[DFT (PBE)] Hf3TiN4 in Pm-3m, cubic: average DOS within approximately ±0.2 eV of the Fermi level = 0.368 states/eV per atom
[LDA+SOC] cubic perovskite caesium calcium fluoride: electron effective mass = 0.44 m0
[DFT (PBEsol)] WC-type VN in P-6m2 (remark: without LO-TO splitting): highest-frequency Γ mode without LO–TO splitting = 611 1/cm
[DFT (PBEsol)] α-diplatinum silicide, at 8 gigapascals: lattice parameter a = 3.897 Å, c-axis length = 5.848 Å, theoretical density = 15.64 g cm⁻³, mean nearest-neighbour (NN) spacing = 2.436 Å, shortest center-to-vertex distance in the Si coordination polyhedron = 2.436 Å, first-shell Si bond distance (max.) = 2.436 Å [measured: Pt2Si (I4/mmm) at ambient pressure: density 16.268 g/cm³ (X-ray); Pt2Si (tetragonal, I4/mmm) at ambient pressure: a = 3.933, c = 5.91 Å]
[WC] AlB2-type niobium diboride in P6/mmm, hexagonal: average volume per atom = 9 Å³/atom
[DFT (PBEsol)] wurtzite boron monophosphide in P6_3mc, hexagonal: theoretical density = 3.005 g cm⁻³, mean nearest-neighbour (NN) spacing = 1.952 Å, lattice parameter a = 3.180 Å, c-axis length = 5.275 Å, average distance from the P site to its 4 nearest neighbors = 1.957 Å [measured: BP (sphalerite, F-43m): density 2.97 g/cm³ (theoretical (X-ray) density)]
[WC] TaNbC2 in P4/mmm: average DOS within approximately ±0.2 eV of the Fermi level = 0.335 states/eV per atom, mean Fermi speed = 8.605 10⁵ m/s
[PBE0@PBE] cubic boron monoarsenide, at 3 gigapascals: computed min. direct gap = 4.760 eV [measured: BAs (zinc blende, F-43m) at ambient pressure: smallest direct gap 4.12 eV (300 K, spectroscopic ellipsometry)]